When B2 ScCu in #221 is calculated with PET-OMat-S (machine-learned potential) (remark: without LO-TO splitting), the highest zone-center phonon is 188 cm-1.
When rock-salt NbC in Fm-3m (+1.6% biaxial strain in the (111) plane) is calculated with r2SCAN (remark: without LO-TO splitting), the highest zone-center phonon is 495 cm-1. Measurements on unstrained NbC (Fm-3m) find a zone-centre TO phonon of 17 THz (zone-centre optical mode, TO and LO not distinguished).
We ran PBEsol on tetragonal RuCoSi2 in #123 (remark: without LO-TO splitting) and found that its highest zone-center phonon is 468 cm-1.
When rhombohedral BGaP2 in #160 is calculated with r2SCAN (remark: without LO-TO splitting), the highest zone-center phonon is 730 cm-1.
When rocksalt LaSe in #225 is calculated with PBEsol (remark: without LO-TO splitting), the highest zone-center phonon is 188 cm-1.
When rhombohedral LuBSe3 in #167 is calculated with LDA (remark: without LO-TO splitting), the highest zone-center phonon is 740 cm-1.
When hexagonal Ta2MoN3 in #189 is calculated with PBEsol (remark: without LO-TO splitting), the highest zone-center phonon is 700 cm-1.
We ran r2SCAN on hexagonal ZnPt in #187 (in the unit cell of LiPt) (remark: without LO-TO splitting) and found that its highest zone-center phonon is 252 cm-1.
We ran PBEsol on breithauptite (NiSb) in P63/mmc (at 15 GPa) (remark: without LO-TO splitting) and found that its highest zone-center phonon is 326 cm-1.
We ran LDA on Cs2TeI6 in Fm-3m (at 2 GPa) (remark: without LO-TO splitting) and found that its highest zone-center phonon is 182 cm-1.
When pyrite-type NiAs2 in #205 is calculated with PBEsol (remark: without LO-TO splitting), the highest zone-center phonon is 279 cm-1.
We ran PBEsol on zincblende GaAs in #216 (-2.4% uniaxial deformation along [110]) (remark: without LO-TO splitting) and found that its highest zone-center phonon is 270 cm-1. Experimentally, unstrained GaAs (F-43m) has a highest zone-centre phonon of 269.1 cm⁻¹ (polycrystal, 295 K, micro-Raman).